Calculated properties

At the HSE06 level, RbCuS (I4/mmm) (started as I4/mmm) shows a calculated minimum direct band gap of 2.912 eV.
According to SG4, PtSe6Br2 (P-1) has a conduction-band effective mass of 0.91 mₑ.
At the LDA level, Al1 N1 Ti2 (P63/mmc) shows a mean density of states in a window of roughly ±0.2 eV centred on E_F of 0.445 states/eV per atom.
According to HSE06, SrCdIn2Ge (I4mm) has a calculated E_gap of 0.0 eV.
According to r²SCAN+D3(BJ), Ga2 In2 Se3 Te3 (Cm) has a D_calc of 5.699 g/cm^3, an average distance from each atom to its closest neighbor of 2.571 Å, a length of lattice vector a of 21.00 Å, a lattice constant b of 4.064 Å, a lattice parameter c of 6.791 Å and a β angle of the conventional unit cell of 96.10 degrees.
At the PBEsol level, BeZnS2 (Pmn21) shows an average ε_∞ of 5.766 and a n_∞ (orientational average) of 2.401.
According to HSE06, Cs2 H4 Mg1 (I4/mmm) has a calculated E_gap of 4.0 eV.
According to r2SCAN, Al1 Ga2 Ge2 Ir1 Sc3 (Amm2) has a mean density of states in a window of roughly ±0.2 eV centred on E_F of 0.266 states/eV per atom.
At the HSE06+D3 level, AsSI (P21/m) shows a calculated minimum direct band gap of 2.234 eV.
According to r2SCAN, Al1 Ga1 In2 Se4 (P1) (remark: doubtful: this method may have relaxed the cell to another structure than the given one) has a lowest zone-center optical phonon frequency (negative if imaginary) of 16.62 cm⁻¹.
At the r2SCAN level, Al3 As2 In1 Sb2 (Cm) ((010) biaxial strain, ε = -1.6%) shows a lowest zone-center optical phonon frequency (negative if imaginary) of 40.94 cm⁻¹.
According to PBEsol, Al1 In1 S2 (P-1) has a volume of 23 Å3/atom.
According to r²SCAN+rVV10, Co2 Hf1 Si2 (I4/mmm) ((100) biaxial strain, ε = +1.5%) has a mean density of states in a window of roughly ±0.2 eV centred on E_F of 0.417 states/eV per atom, an elastic strain energy of 6.809 meV atom⁻¹ and a ⟨σ_∥⟩ (tension positive) of 5.505 GPa.
According to vdW-DF2, RbMgH2F (P4/mmm) has a volume of 14 Å3/atom.
At the HSE06 level, L12 Ni3Al (+2% axial strain along [001] at fixed cross-section) shows a calculated E_gap of 0.0 eV. As measured, unstrained Ni3Al (Cu3Au type, Pm-3m) has a band gap of 0 eV (a metal, no gap).
At the RS-DDH level, Cl1 Cs2 O1 Rb1 (P4/mbm) shows a photon energy at which the absorption coefficient reaches 10 μm⁻¹ of 5.180 eV, a reflectivity at 589 nm of 6.109 %, a RI at 589 nm of 1.657, a k (589 nm) of 0.000, a RI at 193 nm of 1.749 and a k (193 nm) of 0.260.
According to PET-OMat-S (machine-learned potential), In1 P1 Pt5 (P4/mmm) has a volume of 16 Å3/atom.
According to HSE06, Au1 Cu4 Hf1 (F-43m) (8 GPa) (remark: without LO-TO splitting) has a highest optical phonon frequency at Γ of 356 cm⁻¹.
At the r2SCAN level, β-SrCN2 (R-3m) (+3.6% shear strain between [11-20] and [0001]) shows an elastic strain energy of 0.276 meV atom⁻¹ and a shear stress component of 0.141 GPa.
According to HSE06, In1 O6 Sb1 Sr2 (C2/m) has a D_calc of 6.325 g/cm^3, an average distance from each atom to its closest neighbor of 2.098 Å, a length of lattice vector a of 9.888 Å, a lattice constant b of 5.725 Å, a lattice parameter c of 5.772 Å and a β angle of the conventional unit cell of 125.3 degrees. In experiments on In1 O6 Sb1 Sr2 (cubic, Fm-3m), the density is 6.34 g/cm³.
According to r2SCAN, Ga1 O1 P1 Sr1 (P3m1) has a lowest zone-center optical phonon frequency (negative if imaginary) of 107.8 cm⁻¹, an average lattice thermal conductivity at 300 K of 9.790 W/(m K), a κ_lat ⊥ c at 300 K of 10.73 W/(m K), a c-axis phonon thermal conductivity κ_ph at T = 300 K of 7.918 W/(m K) and a mean phonon thermal conductivity κ_ph at 300 K, excluding phonon-isotope scattering of 9.906 W/(m K).
According to PET-OMat-S (machine-learned potential), Au1 Ta2 (I4/mcm) has a volume of 18 Å3/atom.
According to AM05, Sc2HfN3 (Immm) has a calculated E_gap of 0.0 eV.
At the rev-vdW-DF2 level, beta-GaS (P63/mmc) (-1.5% uniaxial deformation along [0001]) shows a volume of 21 Å3/atom. In the lab, unstrained GaS (P63/mmc) shows a volume of 21.57 Å³/atom (diffraction).
According to SevenNet-l3i5 (machine-learned potential), CrGaV2O8 (C2/m) has a bulk modulus of 87 GPa.
At the PBEsol level, SrS3 (Pc) shows a hole effective mass m_h* harmonically averaged over directions of 0.871 mₑ, an isotropic shear modulus μ (Hill approximation) of 13.32 GPa, a polycrystalline Young's modulus (Hill) of 35.54 GPa, a largest normal-mode wavenumber at the simulation cell's Brillouin-zone center of 463.7 cm⁻¹, a Voigt-Reuss-Hill Poisson ratio ν_VRH of 0.334 and a longitudinal sound velocity v_l (polycrystalline) of 4.095 km/s.
At the r2SCAN level, antifluorite Mg2Si ((111) biaxial strain, ε = +2%) shows a volume of 22 Å3/atom. Measurements on unstrained Mg2Si (Fm-3m) find a volume of 21.34 Å³/atom (diffraction).
At the PET-MAD-S 1.6 (machine-learned potential) level, Au1 Ru1 Zn2 (Fm-3m) shows a formation energy per atom of -0.1 eV per atom.
At the OFR2 level, Al1 Be1 Ga1 Se1 Te3 (P1) shows a volume of 27 Å3/atom.
At the PET-OMAD-S (machine-learned potential) level, Cd1 Nb1 Pt2 (P4/mmm) shows a volume of 16 Å3/atom.
At the LDA level, alpha-NiS (P63/mmc) shows a volume of 12 Å3/atom. In experiments on it, the volume is 13.71 Å³/atom (300 K, diffraction).
At the WC level, MnAg2AuS4 (I-42m) shows a magnetic moment of 0.2 μ_B/atom.